{"compound": "PtCu", "space_group": "Pmmn, orthorhombic", "system": "in the PtPd lattice", "method": "DFT (r2SCAN)", "computed bandgap [eV]": 0.00}
{"compound": "HgMg3Te4", "space_group": "Amm2, orthorhombic", "method": "LDA+SOC", "lowest optical-branch frequency at the BZ center (negative for an imaginary mode) [cm⁻¹]": 24.48}
{"compound": "D022-TiGa3", "method": "PET-OMAD-S (machine-learned potential)", "elastic stiffness constant C44 [GPa]": 66.95, "Poisson's ratio (Hill)": 0.233, "longitudinal sound velocity v_l (polycrystalline) [km/s]": 5.279, "S-wave velocity of the polycrystalline material [km/s]": 3.114, "Debye temperature from elastic constants [K]": 414.5}
{"compound": "In4Al2P3Sb3", "space_group": "P3m1, trigonal", "system": "[11-20] axis strained uniaxially by +1.6%", "method": "r2SCAN+D3(BJ)", "computed bandgap [eV]": 0.00}
{"compound": "rock-salt GaP", "space_group": "Fm-3m", "method": "DFT (r2SCAN)", "remark": "doubtful; without LO-TO splitting", "top zone-centre optical mode [cm⁻¹]": 135, "expt.": "GaP (F-43m): highest zone-centre phonon 364.2 cm⁻¹ (far-infrared ellipsometry)"}
{"compound": "IrAsTe", "space_group": "Pmn21, orthorhombic", "system": "under biaxial strain of +1% in the (100) plane", "method": "DFT (r2SCAN)", "remark": "doubtful: the gap is so narrow that the bands may be crossed or inverted", "computed lowest direct band-gap energy E_dir [eV]": 1.546}
{"compound": "CuAlTe2", "space_group": "I-42d", "method": "optB86b-vdW+U", "mean atomic volume [Å³ per atom]": 27.7}
{"compound": "MgCdSi2Sb4", "space_group": "I-4, tetragonal", "method": "hybrid DFT (HSE06)", "remark": "doubtful: it includes the strain energy of another functional's geometry", "ΔH_f [eV/atom]": -0.06}
{"compound": "chalcopyrite AgAlS2", "space_group": "I-42d", "method": "DD-PBE0", "computed lowest direct band-gap energy E_dir [eV]": 3.238, "expt.": "band gap 3.13 eV (chalcopyrite)"}
{"compound": "GaAlB2AsP3", "space_group": "Pm, monoclinic", "method": "HLE17", "hole effective mass m_h* harmonically averaged over directions [mₑ]": 0.303}
{"compound": "MnFeCoNi", "space_group": "I-4m2", "method": "PET-OMat-S (machine-learned potential)", "maximum phonon frequency at Γ (simulation cell) [cm⁻¹]": 286.9, "formation energy referenced to the I-4m2 phases of Mn2CoNi and Fe2CoNi [meV per atom]": 7.413}
{"compound": "HfZr3Nb4N4", "space_group": "I4mm, tetragonal", "method": "DFT (PBEsol)", "remark": "without LO-TO splitting", "top zone-centre optical mode [cm⁻¹]": 564}